First-principles data

According to DFT (r2SCAN), cubic BaTiO3 (Pm-3m) (remark: doubtful) has a direction-averaged hole mass mh (harmonic mean) of 1.146 m_e.

According to DFT (r2SCAN), Li7Mg (P-6m2, hexagonal) (+2.4% biaxial strain in the (0001) plane, other dimensions held) (remark: doubtful: the k-mesh, or the interpolation on it, may be too coarse) has an energy relative to the unstrained structure of 2.972 meV per atom and a ⟨σ∥⟩ (tension positive) of 0.843 GPa.

At the PET-OMAD-S (machine-learned potential) level, ZnPdAl2 (Fm-3m, cubic) (remark: without LO-TO splitting) shows a highest optical phonon frequency at Γ of 240 cm-1.

At the DFT (LDA) level, Pd2Si (dipalladium silicide) (P63/mmc, hexagonal) shows an atomic volume of 13.6 A^3/atom. When Pd2Si (P-62m) is measured, the volume is 13.94 Å³/atom (diffraction).

At the DFT-PBE level, Cr3NiB2C (Cmcm) shows a formation energy of -0.21 eV/atom.

According to DFT (LDA), hexagonal diamond elemental silicon has an atomic volume of 19.7 A^3/atom. In the lab, Si (Fd-3m) shows a volume of 20.02 Å³/atom (diffraction).

At the DFT-PBE level, CrNbO4 (chromium orthoniobate) (Cmmm, orthorhombic) (+1.5% uniaxial strain along [010]) shows a computed Eg of 0.00 eV. In experiments on unstrained CrNbO4 (alloy, P42/mnm), the band gap is 2.39 eV (UV-vis diffuse reflectance).

According to DFT-PBEsol, Pd2Ni2GeSi3 (Pm, monoclinic) (+0.75% biaxial strain in the (001) plane) has an electronic DOS in a window of about ±0.2 eV centered on the Fermi energy of 0.315 states/eV per atom, an energy relative to the unstrained structure of 0.995 meV per atom and a ⟨σ∥⟩ (tension positive) of 1.732 GPa.

At the PET-OMat-S (machine-learned potential) level, HfTaNb2N4 (C2/m) (+1% uniaxial strain along [100]) shows an energy relative to the unstrained structure of 0.757 meV per atom and a uniaxial stress (tension positive) of 2.163 GPa.

At the DFT-PBE level, InLiO (C2/m, monoclinic) shows an electronic DOS in a window of about ±0.4 eV centered on the Fermi energy of 0.173 states/eV per atom.

At the DFT-PBEsol level, Ga3AlO6 (Cm, monoclinic) (at 6 GPa) shows an a-axis lattice constant of 11.96 Å, a b lattice parameter of 2.977 Å, a unit-cell parameter c of 5.732 Å, a ρ of 5.568 g/cc, a nearest-neighbor distance averaged over all atoms of 1.840 Å and a minimum first-shell coordination distance d_min of Ga of 1.819 Å.

According to DFT-PBE, B2 NiAl (Pm-3m) (+0.8% biaxial strain in the (111) plane) (remark: without LO-TO splitting) has a highest optical phonon frequency at Γ of 300 cm-1.

According to PBE+U, SrMn2Sb2O8 (R-3, rhombohedral) has a total magnetic moment per atom of 0.00 μB/atom.

According to MACE-MPA-0 (machine-learned potential), Mn3GaN (manganese gallium nitride) (P4/mmm, tetragonal) (+3% biaxial strain in the (001) plane) (remark: not the ground state) has an atomic volume of 11.5 A^3/atom. Measurements on unstrained Mn3GaN (Pm-3m) find a volume of 11.85 Å³/atom (diffraction).

At the DFT-PBE level, Pd4C (Pm-3m, cubic) shows an atomic volume of 14.0 A^3/atom.

At the DFT-PBE level, ScInN2 (Pmm2, orthorhombic) shows a computed direct band gap of 1.446 eV.

At the hybrid DFT (HSE06) level, Sr2TiSnO6 (Pmm2, orthorhombic) (on the lattice of Ba2TiSnO6) shows a computed direct band gap of 4.285 eV.

At the DFT (r2SCAN) level, a 2D sheet of TiSnTaTe6 shows an electronic DOS in a window of about ±0.2 eV centered on the Fermi energy of 0.327 states/eV per atom.

At the DFT-PBEsol level, In2GaSb3 (Imm2, orthorhombic) (remark: doubtful) shows a Debye temperature ΘD from the average sound velocity of 205.4 K.

At the PBE+D3(BJ) level, PbSiS4 (I-4, tetragonal) shows an average electron effective mass of 0.60 m_e.

According to DFT-PBE, WRu2 (P-3m1, trigonal) has a ρ of 14.33 g/cc, a nearest-neighbor distance averaged over all atoms of 2.617 Å, an a-axis lattice constant of 4.369 Å, a unit-cell parameter c of 2.707 Å and an avg. NN distance at the Ru site (8 neighbors) of 2.724 Å.

According to PBE+D3(BJ), Hf3V2Se6Te4 (P3m1, trigonal) has a ρ of 7.489 g/cc, a nearest-neighbor distance averaged over all atoms of 2.663 Å, an a-axis lattice constant of 3.655 Å, a unit-cell parameter c of 31.08 Å and an avg. NN distance at the V site (6 neighbors) of 2.661 Å.

At the PBE0 level, La3Ti2N3O4 (I-4m2, tetragonal) shows a computed Eg of 2.98 eV.

At the hybrid DFT (HSE06) level, Sn3PtS8 (R-3m, rhombohedral) shows a computed Eg of 1.89 eV.